Calculated properties

tetragonal Sr2NiRhO6 (I4/m) by r²SCAN+U and PBEsol+U -> total (electronic + ionic) dielectric constant 26.9
orthorhombic MgHgSe2 (Pmn21) by r²SCAN and r²SCAN+rVV10 -> total (electronic + ionic) dielectric constant 12.1
monoclinic Cu(C4H4N2)(SCN) (P21) by r²SCAN and r²SCAN+rVV10 -> total (electronic + ionic) dielectric constant 4.6
monoclinic Ag2P2O5F2 (C2/c) by r²SCAN and r²SCAN+rVV10 -> total (electronic + ionic) dielectric constant 5.9
orthorhombic LaYO3 by r2SCAN -> total (electronic + ionic) dielectric constant 39.8; vs experimental value: LaYO3 (Pnma): static permittivity 29 (film, La2O3 and Y2O3 combined 1:1)
orthorhombic Y3AsS6 (Cmc21) by r2SCAN (remark: has imaginary modes) -> total (electronic + ionic) dielectric constant 14.4
perovskite YGaO3 by r2SCAN -> total (electronic + ionic) dielectric constant 19.0
orthorhombic SmScO3 (Pnma) by r2SCAN -> total (electronic + ionic) dielectric constant 23.9; vs experimental value: static permittivity 24 (capacitance at room temperature)
monoclinic IrV3O9 (C2/c) by r²SCAN+U -> total (electronic + ionic) dielectric constant 11.6
monoclinic NaPr2OsO6 (P21/c) by r²SCAN and HSE06 -> total (electronic + ionic) dielectric constant 15.9
trigonal K3V3O8 (P-3m1) by r²SCAN+U and HSE06 -> total (electronic + ionic) dielectric constant 10.8
tetragonal MgZnS2 (P-4m2) by r2SCAN -> total (electronic + ionic) dielectric constant 7.4
C2H8Cl2MnN4O2 (Iba2) by r²SCAN+rVV10 and HSE06 -> total (electronic + ionic) dielectric constant 6.4
KCr(SO4)2 (P-3) by r²SCAN+U and HSE06 -> total (electronic + ionic) dielectric constant 6.5
tetragonal AlZrSbO6 (P42nm) by r2SCAN -> total (electronic + ionic) dielectric constant 16.3
triclinic InSnVF6 (P1) by r²SCAN+U+rVV10 and HSE06 -> total (electronic + ionic) dielectric constant 17.9
LaAsO3 (P21/c) by r2SCAN -> total (electronic + ionic) dielectric constant 14.4
rhombohedral Ba3CaRhO6 (R-3c) by PBEsol+U -> total (electronic + ionic) dielectric constant 16.7
Na2CaP2O7 (P-1) by r2SCAN -> total (electronic + ionic) dielectric constant 6.7
monoclinic Ag2IF·H2O (P21) by r²SCAN and r²SCAN+rVV10 -> total (electronic + ionic) dielectric constant 8.7
monoclinic Sr2PtSnO6 (P21/c) by r2SCAN -> total (electronic + ionic) dielectric constant 14.4
monoclinic Ga4SnS7 (Pc) by r2SCAN -> total (electronic + ionic) dielectric constant 14.0
monoclinic La3AuO6 (P2/m) by r2SCAN -> total (electronic + ionic) dielectric constant 18.3
tetragonal Ba2HfSe2S2 (I4/mmm) by r²SCAN and r²SCAN+rVV10 -> total (electronic + ionic) dielectric constant 25.4